Crystal & Space group & expt. & Theory & Remark & Calculated E$_{g}$ [eV] \\
\hline
orthorhombic LaScO$_{3}$ & Pnma & band gap 6.0 eV (onset of optical conductivity) & G0W0 with spin-orbit coupling & - & 6.97 \\
Rb$_{2}$AgAsS$_{4}$ & P$\bar{1}$ & - & DD-r²SCANH with spin-orbit coupling & - & 3.53 \\
CuMgInTe3 & Cm & - & HSE06 & - & 1.36 \\
scandium indium nitride (Sc$_{5}$InN$_{4}$) & R$\bar{3}$m & - & HSE06 & - & 0.00 \\
vanadium indium carbide (V$_{5}$InC$_{2}$) & Immm & - & r2SCAN & - & 0.00 \\
scandium indium sulfide (Sc$_{3}$InS$_{6}$) & Fdd2 & - & HSE06 & - & 2.30 \\
Ra3Bi2O8 & R-3m & - & HSE06 & - & 2.74 \\
Sc$_{2}$SeS$_{2}$ & Immm & - & HSE06 & - & 2.13 \\
Ba(OH)2·3H2O & Pnma & - & HSE06 & - & 6.62 \\
SbAsTe$_{3}$ & C2/m & - & HSE06 & - & 0.49 \\
Fe4Ni & R-3m & - & r²SCAN+rVV10 & - & 0.00 \\
K$_{8}$Li$_{8}$Pb$_{7}$TiF$_{48}$ & P312 & - & PBE0 & - & 6.71 \\
ReBe$_{8}$Sn$_{3}$Si$_{4}$P$_{16}$ & I$\bar{4}$ & - & r2SCAN & - & 0.47 \\
lanthanum chromium nitride (La$_{2}$CrN$_{3}$) & Immm & - & r²SCAN+rVV10 & - & 0.00 \\
NiAs-type PtSn & P63/mmc & band gap 0 eV (B8_1, a metal, no gap) & r²SCAN+rVV10 & - & 0.00 \\
Sm-Mg-In compound SmMgIn & P$\bar{6}$2m & - & HSE06 & 4f levels left out & 0.00 \\